Calculated properties

1. CdSnS3 (R3m), sheet, 1 layer: LDA (remark: doubtful) work function 6.8 eV
2. titanium silicide TiSi, (010) surface slab, ca. 8 Å thick, outermost titanium exchanged for niobium: PBEsol work function 3.9 eV
3. LiAg2Cd (Fm-3m), (110) surface, 11.7 Å film: PBE+D3 work function 4.0 eV
4. PtNi2, (001) film, about 12 Å thick ({110} on the underlying cubic axes), with Pd for the outermost Ni: r2SCAN work function 4.8 eV
5. HfSeTe, 2D form: r2SCAN (remark: doubtful) work function 4.7 eV
6. α-Sc(10-10) surface, 14.4 Å thin film: PBE work function 3.5 eV; vs observed: Sc (P63/mmc): work function 3.5 eV
7. orthorhombic MoAl2 intermetallic (Cmmm, no. 65), (010) face, 12.1 Å thin film: PBE work function 4.3 eV
8. hexagonal titanium mercury lead carbide Ti4HgPbC2(11-20) surface (P-6m2, no. 187), 7.8 Å thin film: PBEsol work function 3.7 eV
9. rhombohedral hafnium zirconium carbide HfZrC2(10-10) surface (R-3m, no. 166), 4.7 Å thin film: PBE work function 3.9 eV
10. orthorhombic CoCuGeSi(010) surface (Pmc21, no. 26), 11.5 Å thin film: PBEsol work function 4.1 eV
11. tetragonal iridium palladium nickel germanide IrPd2NiGe2(001) surface (P-4m2, no. 115), 19.1 Å thin film: r2SCAN work function 4.7 eV
12. orthorhombic titanium tantalum silicide TiTaSi4(010) surface (Amm2, no. 38), 3.6 Å thin film: PBE work function 4.7 eV
13. pyrite-type PdSe2(001) surface, 12.4 Å thin film: PBEsol work function 4.9 eV; vs observed: PdSe2 (puckered pentagonal layered, Pbca): work function 4.88 eV (film, 20 layers, Kelvin probe force microscopy)
14. HfZrSi2, (001) film, about 12 Å thick (on the ordered crystal's own axes), with Ti for the outermost Zr: r2SCAN work function 3.4 eV
15. orthorhombic tantalum niobium phosphide TaNbP2(010) surface (Imm2, no. 44), 5.0 Å thin film: PBE work function 4.7 eV
16. WSeTe, Cl-on-Se substitution in a sheet, 1 out of 12: r2SCAN (remark: doubtful) work function 4.0 eV
17. orthorhombic titanium platinum silicide TiPtSi2(010) surface (Pmn21, no. 31), 11.3 Å thin film: PBEsol work function 4.0 eV
18. titanium oxide Ti2O, (10-11) surface slab, ca. 11 Å thick, outermost titanium exchanged for silver: HSE06 work function 4.4 eV
19. Ni2GeSi, (001) surface slab, film thickness ~12 Å, plane indexed on the ordered lattice, Hf replacing the outermost Ge atoms: PBEsol work function 3.5 eV
20. Co (Fm-3m), (001) surface, 15.8 Å film: WC work function 4.7 eV; vs observed: Co (fcc, Fm-3m): work function 5 eV
21. monoclinic Ag2CuSn intermetallic (P21/m, no. 11), (010) face, 9.1 Å thin film: PBEsol work function 4.5 eV
22. monoclinic Al2Cu intermetallic (C2/m, no. 12), (001) face, 4.5 Å thin film: PBE work function 4.3 eV
23. rhombohedral hafnium niobium tungsten carbide HfNbW2C3(11-20) surface (R3m, no. 160), 6.3 Å thin film: r2SCAN work function 3.8 eV
24. tetragonal CsO2(001) surface (I4/mmm, no. 139), 10.7 Å thin film: r2SCAN work function 4.4 eV
25. AgCu2 (P-3m1), (10-10) surface, 4.7 Å film: LDA work function 4.9 eV
26. γ-TiCu(001) surface (P4/nmm, no. 129), 11.7 Å thin film: LDA work function 3.6 eV
27. PdZnAl, (110) film, about 8 Å thick, with Ag for the outermost Zn: optB86b-vdW work function 4.5 eV
28. monoclinic Ni3Sn2Bi2 intermetallic (C2/m, no. 12), (001) face, 5.2 Å thin film: r2SCAN work function 4.2 eV
29. orthorhombic NbTi intermetallic (Cmmm, no. 65), (100) face, 9.7 Å thin film: r2SCAN work function 3.5 eV
30. PbSn (R-3m), (11-20) surface, 6.8 Å film: PBE work function 3.6 eV
31. L12 Cu3Pt(111) surface, 6.5 Å thin film: PBE work function 5.1 eV
32. CsCl-type CoAl(110) surface, 6.0 Å thin film: r2SCAN work function 4.9 eV